DFT results

wurtzite AlN doped with 25% Nd on the cation sites, stress-free, one quasi-random Al36Nd12N48 cell by DFT-PBEsol (remark: not checked against measurements) → lattice constant a 3.305 Å, lattice constant c 5.224 Å
L12 NbZn3 (#221) by DFT-r2SCAN → lattice constant a 3.901 Å; vs lab value: a = 3.932 Å (Cu3Au type)
wurtzite AlN with La on 8.33% of the cation sites, with the dopants confined to every second basal plane, stress-free, Al44La4N48 cell by DFT-PBEsol (remark: not checked against measurements) → lattice constant a 3.181 Å, lattice constant c 5.095 Å
Ruddlesden-Popper Sr2HfO4, stress-free, space group P42/ncm, the ideal Ruddlesden-Popper cell's axes a ≤ b by DFT (LDA) (remark: this method missed its lab check) → lattice constant a 4.077 Å, lattice constant b 4.077 Å, lattice constant c 12.314 Å, volume per formula unit 102.35 Å³
titanium monosulphide (#187) by DFT-r2SCAN → lattice constant a 3.266 Å, lattice constant c 3.212 Å; vs lab value: a = 3.287, c = 3.21 Å (powder)
ZB AlN containing 25% magnesium and 25% titanium (cation basis), stress-free, one quasi-random Al24Mg12Ti12N48 cell by DFT (LDA) (remark: not checked against measurements) → lattice constant a 4.467 Å
GaN, layered hexagonal, buckling suppressed by constraint, Sc dopant on 50% of cation sites, clamped to the wurtzite phase's (0001) plane at +2% biaxial strain, one quasi-random Ga24Sc24N48 cell by DFT-r2SCAN (remark: not checked against measurements) → lattice constant a 3.451 Å, lattice constant c 4.625 Å
cubic zinc-blende ZnO with 58.3% of the cations substituted by Mg, stress-free, one quasi-random Mg28Zn20O48 cell by DFT (LDA) (remark: not checked against measurements) → lattice constant a 4.504 Å
halite-type Al0.75Sc0.25N with boron replacing 4.17% of the host cations, stress-free, one quasi-random Al34Sc12B2N48 cell by DFT-PBEsol (remark: not checked against measurements) → lattice constant a 4.176 Å
Li/B co-substituted ZnO in the layered hexagonal phase, kept flat, with cation-site fractions of 16.7% and 16.7%, respectively, stress-free, one quasi-random Zn32Li8B8O48 cell by r2SCAN+rVV10 (remark: not checked against measurements) → lattice constant a 3.277 Å, lattice constant c 4.485 Å
Pt2Mo-type VNi2 (#71), axes a < b < c by DFT-PBEsol → lattice constant a 2.496 Å, lattice constant b 3.521 Å, lattice constant c 7.505 Å; vs lab value: a = 2.559, b = 3.549, c = 7.641 Å (diffraction, on the paper's own axes)
polar orthorhombic (Pca21) ZrO2 with Ce on 12.5% of the cation sites, with the dopants clustered on neighbouring sites, stress-free, Zr28Ce4O64 cell by DFT (LDA) → lattice constant a 5.240 Å, lattice constant b 5.070 Å, lattice constant c 5.092 Å